According to PBE, Ti2BBi2 (space group No. 194) has a computed bandgap energy of 0.00 eV.
According to HSE06, the yttrium bismuth thorium selenide Y3BiThSe5 (space group No. 65) has a computed bandgap energy of 0.25 eV.
At the PBE level, the lanthanum manganese iodide La3MnI3 (space group No. 11) shows a computed bandgap energy of 0.00 eV.
At the r²SCAN+rVV10 level, MnNi3Be4 (space group I4/mmm) shows a computed bandgap energy of 0.00 eV.
According to DD-r²SCANH with spin-orbit coupling, BiB3O6 (space group No. 146) has a computed bandgap energy of 5.07 eV. In the lab, BiB3O6 (C2) shows a band gap of 4.55 eV (single crystal).
According to r²SCAN+rVV10, the lanthanum actinium chloride LaAcCl6 (space group No. 11) has a computed bandgap energy of 4.41 eV.
According to r2SCAN, Fe4CoB2P (space group No. 140) has a computed bandgap energy of 0.00 eV.
According to r2SCAN, NaBC (space group No. 194) has a computed bandgap energy of 1.34 eV.
According to HSE06, Hg2SnS4 (space group I-4) has a computed bandgap energy of 1.68 eV.
At the r²SCAN+U level, NaCrVF6 (space group R3) shows a computed bandgap energy of 1.42 eV.
According to HSE06, LiCaBi (space group Pnma) has a computed bandgap energy of 1.04 eV.
At the PBE level, the yttrium platinum arsenide YPtAs (space group No. 186) shows a computed bandgap energy of 0.00 eV.
According to G0W0 with spin-orbit coupling, the rubidium bismuth fluoride RbBiF6 (space group No. 148) has a computed bandgap energy of 7.43 eV.
According to HSE06, KBaBi intermetallic (space group No. 62) has a computed bandgap energy of 0.89 eV.
At the r²SCAN+rVV10 level, the iron titanium oxide FeTiO4 (space group No. 65) shows a computed bandgap energy of 0.60 eV.
At the r2SCAN level, the potassium cadmium chloride KCdCl3 (space group No. 62) shows a computed bandgap energy of 4.31 eV.
At the r²SCAN+rVV10 level, NaRhSi2O6 (space group No. 15) shows a computed bandgap energy of 2.14 eV.
At the r2SCAN level, Li5CuO4 (space group C2/m) shows a computed bandgap energy of 1.39 eV.
At the r2SCAN level, SrYAu2Si2 (space group P-6m2) shows a computed bandgap energy of 0.00 eV.
At the r²SCAN+rVV10 level, Si2B11O10S7 (space group P3) shows a computed bandgap energy of 3.27 eV.
At the HSE06 level, RbCON4H (space group No. 2) shows a computed bandgap energy of 5.21 eV.
According to r²SCANh, BeAl2S4 (space group Pnma) has a computed bandgap energy of 2.69 eV.
At the HSE06 level, the yttrium magnesium sulfide Y4MgS7 (space group No. 8) shows a computed bandgap energy of 1.83 eV.
According to HSE06, the cesium gold selenide Cs3AuSe (space group No. 161) has a computed bandgap energy of 2.34 eV.
According to HSE06, Mn2PN3 (space group No. 36) has a computed bandgap energy of 3.56 eV.
According to HSE06, the cesium sodium sulfide CsNaS (space group No. 129) has a computed bandgap energy of 3.47 eV.
According to HSE06, the strontium aluminum selenide SrAl2Se4 (space group No. 66) has a computed bandgap energy of 4.10 eV.
According to r2SCAN, the sodium vanadium tungsten oxide NaVWO6 (space group No. 2) has a computed bandgap energy of 3.19 eV.
According to HSE06, the cesium aluminum fluoride CsAlF4 (space group No. 189) has a computed bandgap energy of 9.33 eV.
According to HSE06, Ag(NH3)Br (space group No. 11) has a computed bandgap energy of 3.57 eV.
According to r2SCAN, the vanadium germanide V5Ge3 (space group No. 140) (spin polarization neglected) has a computed bandgap energy of 0.00 eV. In experiments on V5Ge3 (I4/mcm), the band gap is 0 eV (metallic, no gap).
According to PBE, the potassium lutetium telluride KLuTe2 (space group No. 166) has a computed bandgap energy of 1.37 eV.